Crystal & Symmetry & Method & ΔE$_f$ [eV per atom] & measured \\
\hline
PuCdSb2 & P4/nmm & r2SCAN+rVV10 & -0.55 & - \\
sodium plutonium oxide (Na$_5$PuO$_5$) & C2/m & r2SCAN+U & -2.18 & - \\
yttrium scandium copper germanide (YScCu$_2$Ge$_2$) & P$\bar{3}$m1 & r²SCAN & -0.72 & - \\
Sc2Cu3Ga & R-3m & r²SCAN & -0.37 & - \\
Ti-Ta-Nb compound Ti$_5$Ta$_2$Nb$_2$ & P$\bar{1}$ & r²SCAN & 0.06 & - \\
CeSeSI$_2$ & C2/m & r2SCAN+rVV10 & -1.25 & - \\
ordered CaIn$_{1.5}$Ga$_{0.5}$ & Pmm2 & r²SCAN & -0.49 & - \\
FeClO$_2$ & P2/c & r2SCAN+U & -0.84 & - \\
Sc5TiPd6 & Immm & r²SCAN & -0.82 & - \\
ordered Cs$_{0.5}$K$_{0.5}$Cl$_3$ & P2/m & r2SCAN+rVV10 & -1.28 & - \\
Ni7GaP2 & I4/mmm & r²SCAN & -0.46 & - \\
cerium terbium nitride (CeTb$_3$N$_4$) & P2/c & r²SCAN & -1.88 & - \\
NdFeO$_3$ (neodymium orthoferrite) & Pnma & r2SCAN+U & -2.81 & formation enthalpy = -1362 kJ/mol (298.15 K) \\
Ga-Al compound Ga$_4$Al$_3$ & C2/m & r²SCAN & 0.12 & - \\
francium plutonium oxide (Fr$_2$PuO$_4$) & I4/mmm & r²SCAN & -2.40 & - \\
Sn$_4$OS$_3$ & Pmn2$_1$ & r2SCAN+rVV10 & -0.64 & - \\
C6H5CuN4O2S & P21/c & r2SCAN+rVV10 & -0.07 & - \\
PbEu(OH)2Br2 & Cm & r²SCAN & -1.67 & - \\
Pd$_6$SiSb$_2$ & P$\bar{6}$2m & r²SCAN & -0.53 & - \\
Fe-Co compound Fe$_5$Co$_3$ & P4/mmm & r²SCAN & -0.18 & - \\
potassium platinum protactinium selenide (KPtPaSe$_3$) & Cmcm & r2SCAN+rVV10 & -1.34 & - \\
(NH4)3KCu2Cl8·4H2O & P-4 & r2SCAN+rVV10 & -0.92 & - \\
Mg-Hf compound Mg$_2$Hf & I4/mmm & r²SCAN & 0.08 & - \\
Hf-Zr-Au-Sn compound Hf$_2$ZrAu$_4$Sn$_4$ & I$\bar{4}$2m & r²SCAN & -0.46 & - \\
CaMnP2O7 & P-1 & r2SCAN+U & -2.78 & - \\
AcH$_2$I & P$\bar{3}$m1 & r2SCAN+rVV10 & -1.12 & - \\
calcium cobalt silicide (Ca$_3$Co$_4$Si$_4$) & I$\bar{4}$3m & r²SCAN & -0.51 & - \\
BaMgPd & Pnma & r²SCAN & -0.49 & - \\
Ba$_2$Fe$_{11}$Ge$_2$O$_{22}$ & P$\bar{3}$m1 & r2SCAN+U & -1.93 & - \\
Ta-Cr-Fe compound Ta$_6$Cr$_5$Fe & Immm & r²SCAN & 0.05 & - \\
sodium calcium zirconium oxide (Na$_2$CaZrO$_4$) & P2/m & r²SCAN & -2.88 & - \\
Ba-Au-Ga compound BaAu$_3$Ga & I4mm & r²SCAN & -0.62 & - \\